At the DFT (LDA) level, MgCdSSe (P3m1) (at 1 GPa) shows a volume of 24.1 Å³/atom.

At the MACE-MPA-0 (machine-learned potential) level, Co4 Hf1 Nb1 Si4 (Cmmm) (+2.4% uniaxial strain along [100]) shows a volume of 13.1 Å³/atom.

According to PET-OMAD-S (machine-learned potential), Cu4 O4 S1 Se3 Y4 (P4mm) has a volume of 15.5 Å³/atom.

According to DFT-PBEsol, Ta1 Zn3 (P4/mmm) has a volume of 14.6 Å³/atom.

At the PET-MAD-S 1.6+D3(BJ) (machine-learned potential) level, Ga2 In1 N4 Sc1 (P2/m) (+1% uniaxial strain along [001]) shows a volume of 10.6 Å³/atom.

At the DFT-PBEsol level, BaV2O6 (C222) shows a volume of 15.5 Å³/atom.

At the DFT (LDA) level, Al2 C3 Ta1 (P-3m1) shows a volume of 10.0 Å³/atom.

At the DFT-r2SCAN level, Al4 Co1 Mn1 (P4/mmm) shows a volume of 12.8 Å³/atom.

At the PBEsol+D3(BJ) level, Cl6 Rb2 S1 (Fm-3m) (-0.5% uniaxial strain along [111]) shows a volume of 24.5 Å³/atom.

According to DFT-PBEsol, CdSe (Fm-3m) (+2% biaxial strain in the (001) plane) has a volume of 22.9 Å³/atom. Measurements on unstrained CdSe (P63mc) find a volume of 28.05 Å³/atom (diffraction).

At the SevenNet-l3i5 (machine-learned potential) level, Cs2KOBr (P4/mmm) shows a volume of 37.3 Å³/atom.

At the DFT-PBEsol level, Ag2 Ni1 O4 Pt1 (P2/m) shows a volume of 12.6 Å³/atom.

According to DFT-HSE06, Cd3 Se2 Te3 Zn2 (Imm2) (-1% biaxial strain in the (010) plane) has a volume of 29.7 Å³/atom.

At the MS-PBEl level, Ag2 Au1 F6 Na3 (C2/m) shows a volume of 16.2 Å³/atom.

According to MS-B86bl, Mg1 Sr2 Zn1 (R3m) has a volume of 40.1 Å³/atom.

At the PET-OMAD-S (machine-learned potential) level, Cd1 Ge2 O8 Zn3 (R-3m) shows a volume of 10.9 Å³/atom.

According to DFT-r2SCAN, Cd1 Ni4 Yb1 (F-43m) has a volume of 13.9 Å³/atom.

At the r²SCAN+SOC level, Cs2 H6 Sn1 (Fm-3m) shows a volume of 19.9 Å³/atom.

According to SCAN, Ag1 Al4 Ni2 Ru1 (P4/mmm) has a volume of 12.9 Å³/atom.

At the BEEF-vdW level, Cs2Pb2Cl5Br (Amm2) shows a volume of 38.8 Å³/atom.

At the r²SCANh level, Be4 Cd1 Hg1 S6 (P3m1) shows a volume of 17.7 Å³/atom.

According to DFT-PBEsol, Al2 As1 In2 P3 (P3m1) has a volume of 23.4 Å³/atom.

According to SevenNet-0 (machine-learned potential), Mg1 Mo1 N2 (P6_3/mmc) (-1.5% biaxial strain in the (10-10) plane) has a volume of 9.7 Å³/atom. Experiment gives unstrained Mg1 Mo1 N2 (P63/mmc) a volume of 9.68 Å³/atom (298 K, diffraction).

At the DFT-HSE06 level, Sb1 Te2 Y3 (Immm) shows a volume of 29.2 Å³/atom.